| formula | symmetry | system | functional | remark | result | experimental value |
|---|---|---|---|---|---|---|
| CsCu3NiF12 | R-3m | - | r2SCAN meta-GGA | the magnetic order is undecided | magnetic moment per atom 0.01 Bohr magnetons per atom | - |
| Co3ZnH | P4/mmm, no. 123 | - | DFT (PBEsol) | - | magnetic moment per atom 0.00 Bohr magnetons per atom | - |
| La3Au3Sb4 | I-43d | - | DFT (PBEsol) | - | E_form -0.99 eV/atom | - |
| CdBrF | Imma, no. 74 | - | r2SCAN meta-GGA | - | E_form -1.73 eV/atom | - |
| SrAgP | P63/mmc, no. 194 | - | r2SCAN meta-GGA | - | r2SCAN electronic dielectric constant 11.04 | - |
| Mn2MoBr7 | P2/c, no. 13 | - | r2SCAN+U+rVV10 | - | E_form -1.07 eV/atom | - |
| Ca2NI | R-3m | - | DFT (PBE) | - | theoretical density 3.97 g/cm3; energy relative to the most stable decomposition products -63 meV per atom; cohesive energy per atom 3.77 eV/atom | - |
| SrCa4As2Te | I4/mcm, no. 140 | - | DFT (PBE) | - | theoretical density 3.62 g/cm3; energy relative to the most stable decomposition products 76 meV per atom; cohesive energy per atom 3.30 eV/atom; electronic density of states at the Fermi level N(EF) 0.19 per eV per atom | - |
| Ti3PO2 | Cmcm | - | DFT (PBE) | - | magnetic moment per atom 0.00 Bohr magnetons per atom | - |
| KPt2Zn | R-3m, no. 166 | - | r2SCAN+rVV10 | - | E_form -0.27 eV/atom | - |
| Fe2(NH3)2O3 | P-1, no. 2 | - | r2SCAN+rVV10 | - | E_form -0.81 eV/atom | - |
| TiSnS3 | P21/c, no. 14 | - | r2SCAN+rVV10 | - | V/N 22.5 Å³/atom | - |
| In2ZrBr6 | Fm-3m, no. 225 | - | HSE06 hybrid DFT | - | theoretical bandgap energy 3.57 eV | - |
| KNa3Co2O6 | P1, no. 1 | - | r2SCAN meta-GGA | - | E_form -1.44 eV/atom | - |
| Y4AsP2 | P4/mmm, no. 123 | - | DFT (PBE) | - | magnetic moment per atom 0.00 Bohr magnetons per atom | - |
| Ti7Ni16Si6 | Fm-3m, no. 225 | compare: mixture | RPBE | - | GGA-RPBE atomic volume 12.59 Å³/atom; ΔEf (RPBE) -0.620 eV/atom | - |
| YAg2 | I4/mmm, no. 139 | - | r2SCAN meta-GGA | - | V/N 21.2 Å³/atom | - |
| KCuCl2 | C2/m, no. 12 | - | r2SCAN+rVV10 | without LO-TO splitting | highest optical phonon frequency at Γ 386 cm^-1 | - |
| Rb8Mn4F19 | Pm-3m | - | r2SCAN+U | - | magnetic moment per atom 0.23 Bohr magnetons per atom | - |
| Ca2Zr5O12 | P1 | - | DFT (PBE) | - | magnetic moment per atom 0.00 Bohr magnetons per atom | - |
| LiPt3O4 | Pm-3n | - | DFT (PBE) | - | E_form -0.75 eV/atom | - |
| Cu2TiTe3 | Imm2 | - | r2SCAN meta-GGA | - | E_form -0.33 eV/atom | - |
| Cs4P2O7 | C2/m, no. 12 | - | r2SCAN meta-GGA | - | E_form -2.40 eV/atom | - |
| KCuH2 | C2/c, no. 15 | - | r2SCAN meta-GGA | - | magnetic moment per atom 0.00 Bohr magnetons per atom | - |
| Bi2S3 | C2/c, no. 15 | - | r2SCAN+rVV10 | - | V/N 25.7 Å³/atom | Bi2S3 (Pnma): volume 25.36 Å³/atom (diffraction) |
| Zr2IBr2Cl3 | Amm2, no. 38 | - | r2SCAN+rVV10 | - | V/N 31.2 Å³/atom | - |
| (C2H6SBr)2(TeBr6) | P-1 | - | r2SCAN+D4 | - | E_form -0.23 eV/atom | - |
| SrThBr6 | Pmma, no. 51 | - | r2SCAN+rVV10 | - | theoretical density 5.57 g/cm3; energy relative to the most stable decomposition products 32 meV per atom; cohesive energy per atom 4.26 eV/atom | - |
| CaLu3ON3 | P4/mmm, no. 123 | - | HSE06 hybrid DFT | - | theoretical direct band gap 1.21 eV | - |
| RbMn2F6 | Imma | - | r2SCAN+U | - | V/N 16.2 Å³/atom | - |
| Ta3As2O10F | C2 | - | HSE06 hybrid DFT | - | theoretical bandgap energy 3.97 eV | - |
| KMg2Zn2P3 | R-3m | - | LAK | - | theoretical density 2.96 g/cm3; energy relative to the most stable decomposition products -35 meV per atom | - |